Simulation summary

triclinic HgPt2I6 (space group P-1, triclinic) / DFT-HSE06 / calculated E_g (direct) 2.13 eV
monoclinic Ca3V2O8 (space group C2/m, monoclinic) / DFT-HSE06 / calculated E_g (direct) 5.25 eV; vs experimental value: Ca3V2O8 (R3c): optical gap 3.5 eV (fundamental absorption boundary, optical absorption)
triclinic TiBr3 (space group P-1, triclinic) / r2SCAN+U+rVV10 / cell volume per atom 29 A^3/atom; vs experimental value: volume 27.89 Å³/atom (diffraction)
monoclinic CaMg(CO3)2 (space group P21/c, monoclinic) / DFT-r2SCAN / calculated E_g (direct) 5.63 eV
orthorhombic La4O4S3 (space group Amm2, orthorhombic) / DFT-HSE06 / calculated VBM–CBM gap 3.4 eV
tetragonal RaGa2Cl8 (space group I-4, tetragonal) / optB86b-vdW / ρ 3.29 g/cm^3 / signed distance to the hull of all other phases (positive above) 10 meV atom⁻¹
monoclinic N3I (space group P21/m, monoclinic) / DFT-HSE06 / calculated E_g (direct) 3.04 eV
tetragonal MnFeS2 (space group P-42c, tetragonal) / DFT-r2SCAN / formation energy from the elements -0.8 eV per atom
CsNiF3 (space group Pm-3m) / r2SCAN+U / ferromagnetic stabilization energy at fixed geometry -49.9 meV per magnetic atom / change in E_AFM − E_FM per 1% volume expansion 1.62 meV per magnetic atom / relative volume difference between parallel and antiparallel spin alignments (parallel minus antiparallel) 0.43 % / ratio of magnetic moment magnitudes, parallel to antiparallel spin order 1.02 / percentage loss of antiferromagnetic stabilisation energy (vs FM) under 1% tensile volumetric strain 3.3 % / E(FM) − E(AFM) with both orders on one fixed structure 50 meV per magnetic atom
tetragonal SrRh4Sn2 (space group I4/mcm, tetragonal) / DFT-PBE / cell volume per atom 20 A^3/atom
hexagonal CaZnSn (space group P63/mmc, hexagonal) / DFT-r2SCAN / cell volume per atom 25 A^3/atom; vs experimental value: CaZnSn (P63mc): volume 23.86 Å³/atom (diffraction)
AgTcO4 (space group I-42m) / DFT-HSE06 / calculated VBM–CBM gap 2.2 eV